At the PBE level, tetragonal TiVO4 (space group #119) (started as F222) shows a net magnetic moment of 0.16 μB per atom.
According to r2SCAN, trigonal ordered Ga0.5Al2.5N2As (space group #156) has a theoretical band gap of 0.00 eV.
At the LDA level, orthorhombic ordered LuIn1.5Ga1.5 (space group #25) (remark: doubtful: it includes the strain energy of another functional's geometry) shows a formation energy of -0.42 eV per atom.
At the rVV10 level, tetragonal PbPtHfO4 (space group #107) shows a density of 10.38 g/cm³, a mean distance to the nearest neighbour of 2.042 Å, a lattice constant a of 3.774 Å, a lattice constant c of 14.48 Å and a mean distance from the Pt site to its 4 nearest neighbours of 1.997 Å.
According to PBE0, CuTaS3 (space group Pnma) (+2.4% biaxial strain in the (001) plane) has a theoretical smallest direct gap of 2.032 eV. Experimentally, CuTaS3 (Pnma) has an optical gap of 1.0 eV (roughly, at an unstated temperature, by diffuse reflectance, on a powder).
At the PBEsol level, orthorhombic Sn6S5Se (space group #38) shows a lattice constant a of 12.21 Å, a lattice constant b of 4.065 Å, a lattice constant c of 11.36 Å, a density of 5.606 g/cm³, a mean distance to the nearest neighbour of 2.613 Å and a shortest distance from Se to its first shell of neighbours of 2.728 Å.
According to PBE, an atomically thin sheet of cadmium(II) iodide (CdI2) has an electron affinity of 3.94 eV.
At the PW91 level, Rb2AuGaCl6 (space group Fm-3m) shows a volume of 27.1 Å³ per atom.
According to PET-OMAD-S (machine-learned potential), elemental silicon-II (+2% biaxial strain in the (001) plane) has a volume of 15.4 Å³ per atom. When unstrained Si (Fd-3m) is measured, the volume is 20.02 Å³/atom (diffraction).
According to PBEsol, orthorhombic In3PAs2 (space group #44) has a lowest optical phonon at the zone centre (negative if imaginary) of 48.55 cm⁻¹.
According to PBE, Mn3Ni9Ga4 (space group P4/mmm) has a lattice constant a of 5.371 Å, a lattice constant c of 6.685 Å, a density of 8.368 g/cm³, a mean distance to the nearest neighbour of 2.518 Å, a shortest distance from Ga to its first shell of neighbours of 2.517 Å and a longest distance from Ga to its first shell of neighbours of 2.686 Å.
According to PBEsol, trigonal ordered ZnS0.5Se0.5 (space group #156) (+2.4% biaxial strain in the (0001) plane) has a static dielectric constant of 10.2.
According to r2SCAN, an atomically thin sheet of SnBi2Se2Te2 has a theoretical smallest direct gap of 0.551 eV.
At the LDA level, RuNi (space group P3m1) shows a formation energy of 0.17 eV per atom.
According to PET-MAD-S 1.6 (machine-learned potential), tetragonal Sn2Hg3Se4Te (space group #107) has a lowest optical phonon at the zone centre (negative if imaginary) of 19.53 cm⁻¹.
At the rSCAN level, SrCaMn2Bi4 (space group P4mm) (remark: not the ground state) shows a theoretical band gap of 0.00 eV.